Calculated properties

* CaYPd6 (space group P-6m2), neutral Ca-on-Y antisite, 48-atom cell: PBEsol N(E) within ~0.4 eV of E_F 0.778 states/eV per atom
* chalcopyrite MgSiAs2 (space group I-42d): HSE06+SOC calculated largest spacing between adjacent energy levels near the Fermi level 1.795 eV, calculated HOMO-LUMO energy gap ΔE_HL 1.795 eV [measured: band gap 1.83 eV]
* LuLaO2 (space group R-3m), neutral point defect Vac_La, 28-atom cell, from the pure elements: r²SCAN defect formation enthalpy ΔH_f 1.2 eV
* Co3Al(11-20) surface (space group P-6m2), 5.1 Å film: PBEsol+DMFT maximum PM-phase persistent d-shell moment 1.431 μ_B, largest instantaneous d-shell moment m_inst 1.808 μ_B, quasiparticle mass enhancement factor m*/m_b 2.874
* Ga4Al4P7As (space group P1), neutral point defect Al_Ga (site 2 of 4), 32-atom cell: r2SCAN+rVV10 calculated largest spacing between adjacent energy levels near the Fermi level 1.741 eV, calculated HOMO-LUMO energy gap ΔE_HL 1.741 eV
* Sc5GeSe2S3 (space group C2/m): PBEsol polycrystalline longitudinal sound velocity 6.017 km s⁻¹, polycrystalline transverse sound velocity 3.595 km s⁻¹, Θ_D (elastic) 437.1 K
* Ti4C3S (space group P63/mmc): HSE06 N(E) within ~0.4 eV of E_F 0.211 states/eV per atom
* YAP (YAlO3): HSE06 calculated band gap 7.5 eV
* MoAl4 (space group P1), Si substituting for Al (site 2 of 7), 1 in 24: optB88-vdW N(E) within ~0.4 eV of E_F 0.301 states/eV per atom
* La2Se3S (space group Imm2): HSE06 ΔH_f -1.9 eV/atom
* Hf3Ti2In (space group Cmmm): PBEsol ΔH_f -0.1 eV/atom
* Au3InSbBi (space group P21/m), (010) surface, 4.1 Å film: GAM WF 4.1 eV
* fluorite-type NpH2: PBEsol (remark: not the ground state) average volume per atom 11 Å3/atom
* Mn5Si3-type Nb5Si3, point defect Re_Si, 1 in 12: HISS N(E) within ~0.4 eV of E_F 0.394 states/eV per atom
* ZrS (space group I41md): HSE03 calculated band gap 0.3 eV [measured: ZrS (NaCl type, Fm-3m): band gap 0 eV (a metal, no gap)]
* Tl4ZnHgSn2S8 (space group P2): HSE06 ΔH_f -0.4 eV/atom
* Zr6Co3RuSn6 (space group P-6): PET-OMat-S (machine-learned potential) ΔH_f -0.5 eV/atom
* D022 TaAl3 (space group I4/mmm): r2SCAN+rVV10 N(E) within ~0.4 eV of E_F 0.157 states/eV per atom
* Au12AgZn3 (space group P4/mmm), neutral point defect Vac_Au (site 3 of 5), 32-atom cell: r²SCAN mean outward relaxation of the nearest neighbours around the defect -0.068 Å, displacement d_max of the most displaced host atom 0.113 Å
* Zr3NO (space group R-3): PBEsol elastic modulus C33 336.0 GPa, elastic modulus C44 111.6 GPa, Poisson's ratio (Hill) 0.260, polycrystalline longitudinal sound velocity 7.011 km s⁻¹, polycrystalline transverse sound velocity 3.991 km s⁻¹, Θ_D (elastic) 547.4 K
* Ti2VSi3 (space group Amm2), neutral point defect Va_Si (site 2 of 3), 36-atom cell: r²SCAN N(E) within ~0.4 eV of E_F 0.657 states/eV per atom
* NbWIr2 (space group Pmmm), neutral point defect Vac_Nb, 32-atom cell, from the pure elements: r²SCAN defect formation enthalpy ΔH_f 3.6 eV
* V6PtIn (space group Pm-3), Pd substituting for Pt, 1 in 4: r²SCAN a-axis length 4.858 Å, doped-site bond distance d_avg, averaged over the 12 nearest neighbours 2.702 Å, change in cell volume per atom 0.037 %
* NbVMo6 (space group P4/mmm), point defect W_Mo (site 2 of 3), 1 in 24: HSE06 substitution energy -0.1 eV
* Na5MoNO4 (space group Cmcm), P substituting for N, 1 in 4: HSE06 substitution energy 0.8 eV
* Y3PdAuAgIn3 (space group P3), neutral point defect Y_In, 27-atom cell: PBEsol N(E) within ~0.4 eV of E_F 0.509 states/eV per atom
* InGa3Al2N6 (space group C222), point defect Ge_Al, 1 in 4: HSE06 calculated largest spacing between adjacent energy levels near the Fermi level 2.517 eV, calculated HOMO-LUMO energy gap ΔE_HL 0.000 eV
* HfPd3Te7Se (space group P3m1), point defect Pt_Pd (site 3 of 3), 1 in 9: r2SCAN+rVV10 a-axis length 3.989 Å, unit-cell parameter c 22.50 Å, doped-site bond distance d_avg, averaged over the 6 nearest neighbours 2.684 Å, change in cell volume per atom 0.159 %
* V4In2CN (space group P-3m1), point defect Si_C, 1 in 4: HSE06 N(E) within ~0.4 eV of E_F 0.443 states/eV per atom
* PtAu3 (space group P-6m2), (11-20) surface, 8.4 Å film: LDA (remark: doubtful) N(E) within ~0.2 eV of E_F 0.429 states/eV per atom
* CaPtSn (space group P31m), neutral point defect Vac_Pt (next to 6 Ca and 3 Sn), 27-atom cell, from the pure elements: GAM (remark: doubtful: it includes the strain energy of another functional's geometry) defect formation enthalpy ΔH_f 1.5 eV
* HfV3O8 (space group Pmmm), Bi substituting for V (site 1 of 3), 1 in 9: r²SCAN N(E) within ~0.4 eV of E_F 0.279 states/eV per atom, spin polarization near the Fermi level 97.15 %, total spin magnetic moment of the cell 7 μ_B, largest atomic spin magnetic moment 1.071 μ_B